Q: What does PBEsol give for a Se_N center in Hf2Zr2CN (Cmmm, No. 65) (site fraction 1/4)?
A: The density of states N(E) averaged over approximately E_F ± 0.4 eV is 0.518 states/eV per atom.

Task: estimate the LDA result for a S_As center (site 4 of 8) in ordered In0.375Ga0.25Al0.375As (Cm, No. 8) (site fraction 1/24).
Answer: calculated occupied-unoccupied gap 0.000 eV

Q: What does r²SCAN+D3(BJ) give for P substituting for Se (site 1 of 4) in SnPt3Se8 (P-3m1) (1 in 32)?
A: The lattice parameter along the a axis is 3.751 angstrom, the c is 21.70 angstrom, the doped-site bond distance d_avg, averaged over the 3 nearest neighbours is 2.401 angstrom and the volumetric strain based on volume per atom is -1.188 %.

Task: estimate the r²SCAN+rVV10 result for a Br_O center in reidite (zirconium(IV) silicate) (I41/a, No. 88) (site fraction 1/16).
Answer: substitutional energy 7.83 eV

Q: What does r2SCAN give for an intermetallic Ti3Mo2Pt(1 1 0) slab (P4/mmm, No. 123) (4.4 Å slab)?
A: The density of states N(E) averaged over approximately E_F ± 0.2 eV is 1.415 states/eV per atom.

Q: What does vdW-DF2 give for a Tl_In center in indium copper manganese sulfide In2CuMnS4 (I-42m, No. 121) (site fraction 1/8)?
A: The largest single-site spin moment (m_max) is 4.340 μ_B.

Q: What does PBEsol give for the strontium lead copper oxide SrPbCu4O6 (C2/m, No. 12) (remark: doubtful: it relaxed to a cell whose proportions differ from the given one's by over 8%)?
A: The ΔE_f is -1.07 eV per atom.

Q: What does PBEsol give for intermetallic Co2Ni2Cu3 (R-3m, No. 166)?
A: The density of states N(E) averaged over approximately E_F ± 0.2 eV is 0.895 states/eV per atom, the spin polarization P close to the Fermi level is -63.11 %, the VRH shear modulus G is 85.34 GPa, the Young's modulus (Voigt–Reuss–Hill average) is 224.5 GPa, the elastic stiffness constant C11 is 357.0 GPa and the elastic stiffness constant C12 is 150.0 GPa.

Task: estimate the BLYP result for intermetallic WMo2Al8 (C2/m, No. 12) (remark: doubtful: it includes the strain energy of another functional's geometry).
Answer: ΔE_f -0.25 eV per atom

Task: estimate the r2SCAN result for the ruthenium bismuth oxide RuBiO4 (P21/c, No. 14).
Answer: volume per atom 12.4 Å^3/atom

Q: What does HSE06 give for KMgSbCl6 (P312, No. 149)?
A: The lattice parameter along the a axis is 6.748 angstrom, the c is 6.945 angstrom, the theoretical density is 2.413 g/cc, the mean distance to the closest neighbouring atom is 2.612 angstrom and the Cl–neighbour distance averaged over the 2 closest atoms is 2.591 angstrom.

Q: What does HISS give for intermetallic Ta2WMn (Fm-3m, No. 225)?
A: The calculated band gap E_g is 0.00 eV.

Task: estimate the HSE06+D3 result for ScBiSb2S3Te3 (Pm).
Answer: calculated band gap E_g 0.81 eV

Q: What does HSEsol give for a Hf_Mo center (8-fold site) in intermetallic Mo6Cr7 (R-3m, No. 166) (site fraction 1/24)?
A: The density of states N(E) averaged over approximately E_F ± 0.4 eV is 0.693 states/eV per atom.

Task: estimate the MACE-MPA-0 (machine-learned potential) result for intermetallic Ru5Ni3 (C2/m, No. 12).
Answer: VRH shear modulus G 125.2 GPa, Young's modulus (Voigt–Reuss–Hill average) 324.6 GPa, highest Γ-point phonon frequency of the simulation cell 183.7 cm-1, Poisson's ratio (Hill) 0.296, longitudinal wave velocity of the polycrystalline aggregate 6.272 km s⁻¹ and polycrystalline transverse sound velocity 3.375 km s⁻¹

Task: estimate the LDA result for a Zn_Ga center (site 2 of 2) in indium gallium antimonide In4Ga3Sb7 (I-4m2, No. 119) (site fraction 1/6) (remark: doubtful: it includes the strain energy of another functional's geometry).
Answer: substitutional energy 0.43 eV

Task: estimate the DD-r²SCANH result for cation-ordered rock-salt trilithium niobate.
Answer: calculated largest gap near E_F 6.582 eV and calculated occupied-unoccupied gap 6.582 eV

Q: What does PET-OMat-S (machine-learned potential) give for a neutral Ge vacancy in PdPtGe (P63mc) (36-atom cell, from the pure elements)?
A: The E_form is 2.33 eV.

Task: estimate the r²SCAN0 result for Li2Bi2ZrO4Se2 (I4/mmm, No. 139).
Answer: calculated band gap E_g 3.37 eV

Q: What does HSE06 give for Li substituting for Zn (next to 6 La and 3 Mg) in MgLaZn (P31m) (1 in 9)?
A: The substitutional energy is 0.87 eV.

In the lab, Ca2V2O7 (P-1) shows a band gap of 2.67 eV (powder, UV-visible absorption edge).
Task: estimate the HSE06 result for calcium pyrovanadate (C2/m, No. 12).
Answer: calculated band gap E_g 4.91 eV

Task: estimate the HSE06 result for a S_P center (site 2 of 3) in In4Al2P3As3 (Pmm2, No. 25) (site fraction 1/6).
Answer: calculated largest gap near E_F 1.072 eV and calculated occupied-unoccupied gap 0.000 eV

Task: estimate the HSE12s+SOC result for an intermetallic NbCu2(11-20) slab (P6/mmm, No. 191) (4.2 Å slab) (remark: doubtful: it includes the strain energy of another functional's geometry).
Answer: surface energy per unit area 1.93 J/m^2

Q: What does PET-OMat-S+D3(BJ) (machine-learned potential) give for the gold aluminum sulfide AuAlS2 (Ibam, No. 72)?
A: The VRH shear modulus G is 16.91 GPa, the Young's modulus (Voigt–Reuss–Hill average) is 43.14 GPa and the Poisson's ratio (Hill) is 0.275.

Q: What does PBEsol give for a (001) film of FeNi2 (about 9 Å thick, with Mn for the outermost Fe)?
A: The magnetization M is 1.47 μB per atom.

In the lab, undoped SiO2 (α-quartz, P3121) shows a band gap of 8.9 eV.
Q: What does HSE06 give for a V_O⁰ center (site 1 of 5) in silicon(IV) oxide (Cmc21, No. 36) (24-atom supercell)?
A: The calculated largest gap near E_F is 6.782 eV and the calculated occupied-unoccupied gap is 6.782 eV.

Q: What does r2SCAN give for the hafnium rhodium silicide HfRh6Si4 (P-6m2, No. 187)?
A: The lattice parameter along the a axis is 6.943 angstrom and the c is 3.689 angstrom.

Q: What does PBEsol give for a Li_Pt center in L12 TiPt3 (site fraction 1/24)?
A: The density of states N(E) averaged over approximately E_F ± 0.4 eV is 0.828 states/eV per atom.

Task: estimate the r2SCAN result for a (11-20) slab of nickel tin antimonide Ni2SnSb (P-6m2, No. 187) (3.9 Å slab).
Answer: surface energy per unit area 1.01 J/m^2

Q: What does HSEsol give for intermetallic MgAg3Ga3 (R-3m, No. 166)?
A: The calculated band gap E_g is 0.00 eV.

Task: estimate the mTASK result for ordered AlP0.8Sb0.2 (Imm2, No. 44) (remark: doubtful).
Answer: m_e* 0.31 m₀

Task: estimate the HSE06 result for Ge substituting for Si in CaZrSi2O7 (C2) (1 in 6).
Answer: substitutional energy 3.68 eV